Calculated properties

Calculations on monoclinic BaBiCuS₃ (space group P2₁/m) with r2SCAN (remark: without LO-TO splitting) yield a maximum zone-center phonon frequency (no LO-TO splitting) of 283 cm-1.
Calculations on orthorhombic RbCdScSe₃ (space group Cmcm) with PBEsol (remark: without LO-TO splitting) yield a maximum zone-center phonon frequency (no LO-TO splitting) of 247 cm-1.
With r2SCAN, we obtain for orthorhombic dilithium peroxide (space group Pnnm) (remark: without LO-TO splitting) a maximum zone-center phonon frequency (no LO-TO splitting) of 881 cm-1. In experiments on Li2O2 (P63/mmc), the highest zone-centre phonon is 790 cm⁻¹ (powder, Raman).
Calculations on monoclinic Sc(SCN)₂Cl (space group C2/m) with r2SCAN+D4 (remark: without LO-TO splitting) yield a maximum zone-center phonon frequency (no LO-TO splitting) of 2117 cm-1.
Calculations on tetragonal zinc nickel cyanide (space group P4₂/mmc) with r2SCAN (remark: without LO-TO splitting) yield a maximum zone-center phonon frequency (no LO-TO splitting) of 2273 cm-1. Measurements on ZnNi(CN)4 (P42/mcm) find a highest zone-centre phonon of 2214 cm⁻¹ (powder, Raman spectroscopy).
Calculations on monoclinic Li₂BiSbO₆ (space group C2) with r2SCAN (remark: without LO-TO splitting) yield a maximum zone-center phonon frequency (no LO-TO splitting) of 641 cm-1.
Calculations on Li4SrGe2O7 (space group Cc) with r2SCAN (remark: without LO-TO splitting) yield a maximum zone-center phonon frequency (no LO-TO splitting) of 803 cm-1.
Calculations on K3TaO4 (space group Pmn21) with r2SCAN (remark: without LO-TO splitting) yield a maximum zone-center phonon frequency (no LO-TO splitting) of 838 cm-1.
Calculations on monoclinic Cs₂Y₂(SeO₅)(SeO₄)₂ (space group C2/c) with r2SCAN (remark: without LO-TO splitting) yield a maximum zone-center phonon frequency (no LO-TO splitting) of 930 cm-1.
With r2SCAN, we obtain for wurtz-stannite Li₂CdSiS₄ (remark: without LO-TO splitting) a maximum zone-center phonon frequency (no LO-TO splitting) of 541 cm-1.
With r2SCAN, we obtain for trigonal cesium hexafluorotitanate(IV) (space group P3̄m1) (remark: without LO-TO splitting) a maximum zone-center phonon frequency (no LO-TO splitting) of 589 cm-1.
Calculations on hydrophilite (calcium dichloride) with r2SCAN+rVV10 (remark: without LO-TO splitting) yield a maximum zone-center phonon frequency (no LO-TO splitting) of 255 cm-1.